Simulation summary

Within PBE, Hf3Zr3O2 (space group C2) is found to have a DOS within ~0.2 eV of EF of 0.643 states/eV per atom.
InB₂N₂P (space group P3m1) was studied in r2SCAN+D3(BJ), where its DOS within ~0.2 eV of EF equals 0.120 states/eV per atom.
Within rev-vdW-DF2, NbTi₉ (space group P6̄m2) (+3% uniaxial strain along [0001]) is found to have a DOS within ~0.2 eV of EF of 1.284 states/eV per atom.
InGaNAs (space group P3m1) was studied in LDA+SOC, where its DOS within ~0.2 eV of EF equals 0.097 states/eV per atom.
In₄Cu (space group I4/mmm) (+3% uniaxial strain along [001], other dimensions held) was studied in AM05, where its DOS within ~0.2 eV of EF equals 0.417 states/eV per atom.
Sn₃In₃ZrSr (space group P4mm) was studied in PBE, where its DOS within ~0.2 eV of EF equals 0.560 states/eV per atom.
Ag₄Pt (space group Im3̄m) (on the lattice of PtHg4) was studied in revTPSS, where its DOS within ~0.2 eV of EF equals 0.282 states/eV per atom.
Co₆NbTi (space group P4/mmm) was studied in WC, where its DOS within ~0.2 eV of EF equals 1.122 states/eV per atom.
Within PBE, B2 RuTi (space group Pm3̄m) (+3.6% biaxial strain in the (111) plane, other dimensions held) is found to have a DOS within ~0.2 eV of EF of 0.281 states/eV per atom, an average Fermi velocity of 5.739 10⁵ m/s, a strain energy of 47.33 meV per atom and a mean in-plane stress σ∥ (positive = tensile) of 14.46 GPa.
Ni₃RuSi₄ (space group Pm) was studied in PBEsol, where its DOS within ~0.2 eV of EF equals 0.216 states/eV per atom.
Within PBE, a two-dimensional (2D) nanosheet of SnHfTe₄ is found to have a DOS within ~0.2 eV of EF of 0.328 states/eV per atom.
Within PBEsol, InTi2S4I (space group P4/mmm) is found to have a DOS within ~0.2 eV of EF of 0.758 states/eV per atom.
cubic perovskite lanthanum cobalt oxide (at 5 GPa) was studied in LDA (remark: doubtful: the result may owe much to the strain of another method's geometry), where its DOS within ~0.2 eV of EF equals 0.853 states/eV per atom, its spin polarisation in the vicinity of the Fermi level equals -80.31 % and its highest spin magnetic moment among all atomic sites equals 1.260 μ_B.
LuHfNbAl (space group Pmm2) was studied in LAK, where its DOS within ~0.2 eV of EF equals 1.074 states/eV per atom and its average Fermi velocity equals 2.647 10⁵ m/s.
Within PBEsol, Ru6CN2 (space group P312) (on the lattice of Ta6CN2) is found to have a DOS within ~0.2 eV of EF of 1.328 states/eV per atom.
Within vdW-DF-cx, AlCuCoTi (space group P4mm) is found to have a DOS within ~0.2 eV of EF of 0.684 states/eV per atom and an average Fermi velocity of 3.077 10⁵ m/s.
FeBi₂AlO₆ (space group C2/m) was studied in r2SCAN, where its DOS within ~0.2 eV of EF equals 0.252 states/eV per atom, its spin polarisation in the vicinity of the Fermi level equals -52.15 % and its highest spin magnetic moment among all atomic sites equals 2.364 μ_B.
A sheet of Re2SeS3 was studied in PBEsol, where its DOS within ~0.2 eV of EF equals 0.249 states/eV per atom.
Within PBEsol, Al₄Ni₃Pt (space group R3) is found to have a DOS within ~0.2 eV of EF of 0.255 states/eV per atom.
ZnMn (space group Pm3̄m) was studied in PBEsol, where its DOS within ~0.2 eV of EF equals 0.536 states/eV per atom, its average Fermi velocity equals 3.065 10⁵ m/s, its spin polarisation in the vicinity of the Fermi level equals -56.26 % and its highest spin magnetic moment among all atomic sites equals 2.716 μ_B. In experiments on Mn0.50Zn0.50 (alloy, β1, CsCl type, Pm-3m), the ordered moment is 3.4 μB (for Mn, canted, total Mn moment, neutron diffraction).
Within r2SCAN, CrWTa₂P₄ (space group P3m1) is found to have a DOS within ~0.2 eV of EF of 0.484 states/eV per atom.
PdNi (space group P-6m2) (+1.5% biaxial strain in the (10-10) plane, other dimensions held) was studied in PBE, where its DOS within ~0.2 eV of EF equals 2.094 states/eV per atom, its average Fermi velocity equals 1.917 10⁵ m/s, its spin polarisation in the vicinity of the Fermi level equals -83.63 %, its highest spin magnetic moment among all atomic sites equals 0.905 μ_B, its strain energy equals 6.920 meV per atom and its mean in-plane stress σ∥ (positive = tensile) equals 5.397 GPa.
Within revTPSS, MoTaN₂ (space group P6̄m2) is found to have a DOS within ~0.2 eV of EF of 0.409 states/eV per atom.
Cu (space group Fm-3m) was studied in r2SCAN, where its DOS within ~0.2 eV of EF equals 0.283 states/eV per atom, its average Fermi velocity equals 11.53 10⁵ m/s, its G_VRH equals 56.89 GPa, its VRH Young's modulus equals 152.7 GPa, its elastic modulus C11 equals 199.2 GPa and its elastic modulus C12 equals 142.0 GPa. Experiment gives it a shear modulus of 48 GPa (bulk), a Young's modulus of 123 GPa (approximate), a C11 of 170 GPa (fcc) and a C12 of 125 GPa (fcc).
Within PBEsol, Rh (space group Fm-3m) is found to have a DOS within ~0.2 eV of EF of 1.291 states/eV per atom, an average Fermi velocity of 6.164 10⁵ m/s, a G_VRH of 177.0 GPa, a VRH Young's modulus of 443.2 GPa, an elastic modulus C11 of 474.5 GPa and an elastic modulus C12 of 209.2 GPa. In the lab, it shows a shear modulus of 147 GPa (fcc), a Young's modulus of 378 GPa (fcc, 293 K, dynamic), a C11 of 412.6 GPa (single crystal, 300 K) and a C12 of 194 GPa (single crystal).
Within r2SCAN, NaCl-type vanadium monoxide (on the lattice of VN) is found to have a DOS within ~0.2 eV of EF of 0.828 states/eV per atom, an average Fermi velocity of 2.527 10⁵ m/s, a spin polarisation in the vicinity of the Fermi level of 70.27 % and a highest spin magnetic moment among all atomic sites of 2.186 μ_B.
Al₅Rh₄Co (space group P4/m) (at 20 GPa) was studied in r2SCAN, where its DOS within ~0.2 eV of EF equals 0.242 states/eV per atom.
A sheet of AlInSeTe2 (on the lattice of SbInSeTe2) was studied in RPBE (remark: doubtful), where its DOS within ~0.2 eV of EF equals 0.228 states/eV per atom.
Within PBEsol, Heusler MnCo2Si (space group Fm-3m) (at 2.5 GPa) is found to have a DOS within ~0.2 eV of EF of 0.298 states/eV per atom, an average Fermi velocity of 5.223 10⁵ m/s, a spin polarisation in the vicinity of the Fermi level of 96.05 %, a highest spin magnetic moment among all atomic sites of 2.925 μ_B, a Drude plasma energy ħω_p averaged over directions of 4.699 eV and a ⟨ρλ⟩ (orientational average) of 12.68 10⁻¹⁶ Ω m². When MnCo2Si (Heusler, Fm-3m) at ambient pressure is measured, the ordered moment is 3.57 μB (for Mn).
Within PBEsol, NaSb (space group P4/mmm) (remark: doubtful) is found to have a DOS within ~0.2 eV of EF of 0.351 states/eV per atom.
Within RPBE, Co₃Ru₃Nb₂ (space group P4̄m2) (+1% uniaxial strain along [100], other dimensions held) is found to have a DOS within ~0.2 eV of EF of 1.088 states/eV per atom.
Within WC, Ti2Mo2CN3 (space group Imm2) (+6.75% shear strain between [001] and [100]) is found to have a DOS within ~0.2 eV of EF of 0.364 states/eV per atom.